Simulation summary

In experiments on HfNiSn (F-43m), the volume is 18.76 Å³/atom (diffraction). When half-Heusler HfNiSn [F-43m] is calculated with r²SCAN, the volume is 18.6 Å³/atom.

When orthorhombic CrInMgO4 [Imma, #74] is calculated with r2SCANh, the volume is 11.5 Å³/atom.

We ran r2SCAN+rVV10 on tetragonal ordered PbSe0.75S0.25 [P4/mmm, #123] and found that its volume is 28.3 Å³/atom.

When orthorhombic BaO6Te2 [Cmcm, #63] is calculated with r2SCAN+rVV10, the volume is 14.4 Å³/atom.

In the lab, LiNbO3 (R-3) shows a volume of 11.26 Å³/atom (diffraction). We ran HSE on ilmenite-type LiNbO3 and found that its volume is 11.2 Å³/atom.

When hexagonal Ge3La2Rh [P6/mmm, #191] is calculated with r²SCAN, the volume is 22.9 Å³/atom.

When Sc2(SeO3)3 (P63/m) is measured, the volume is 15.68 Å³/atom (diffraction). When Sc2(SeO3)3 [P63/m] is calculated with r²SCAN, the volume is 15.9 Å³/atom.

When Bi2InO6 [P321] is calculated with r²SCAN, the volume is 13.7 Å³/atom.

We ran r2SCAN+rVV10 on orthorhombic Ag2GeSSe2 [Cmc21, #36] and found that its volume is 23.9 Å³/atom.

In the lab, NaSCN (Pnma) shows a volume of 19.36 Å³/atom (diffraction). When NaSCN [Pnma] is calculated with r²SCAN, the volume is 18.8 Å³/atom.

We ran r²SCAN on Ru3Ir [Fm-3m] and found that its volume is 14.6 Å³/atom.

When orthorhombic Hf3InN [Cmcm, #63] is calculated with GGA-PBEsol, the volume is 17.4 Å³/atom.

When Ba3PtO4 [I4/mmm] is calculated with r2SCAN+rVV10, the volume is 17.9 Å³/atom.

When Sr20BiAu7O32 [Fmm2] (no spin) is calculated with r2SCANh, the volume is 15.2 Å³/atom.

When hexagonal CuGaZr [P63/mmc, #194] is calculated with r²SCAN, the volume is 16.5 Å³/atom.

When monoclinic In3PSSe2 [Cm, #8] is calculated with r2SCAN+rVV10, the volume is 23.6 Å³/atom.

We ran r²SCAN on In8Sb(AsF6)7F6 [R-3] and found that its volume is 15.3 Å³/atom.

We ran r²SCAN on rhombohedral Be17Ta2 [R-3m, #166] and found that its volume is 8.8 Å³/atom.

We ran r²SCAN on triclinic CuO40S7Ti8 [P1, #1] and found that its volume is 13.1 Å³/atom.

Experimentally, BLaO5Si (P31) has a volume of 11.33 Å³/atom (diffraction). When stillwellite-type BLaO5Si [P31, #144] is calculated with r²SCAN, the volume is 11.5 Å³/atom.

Experiment gives Cu5O10V2 (P21/c) a volume of 11.50 Å³/atom (diffraction). When monoclinic Cu5O10V2 [P21/c, #14] is calculated with r2SCAN+U, the volume is 11.7 Å³/atom.

When monoclinic CuKTe3Zr [P21/m, #11] is calculated with r2SCAN+rVV10, the volume is 29.8 Å³/atom.

When orthorhombic NbRhTe5 [Cmcm, #63] is calculated with r2SCAN+rVV10, the volume is 27.1 Å³/atom.

When Sr16Ni15FeO48 [Cm] is calculated with r2SCANh, the volume is 12.0 Å³/atom.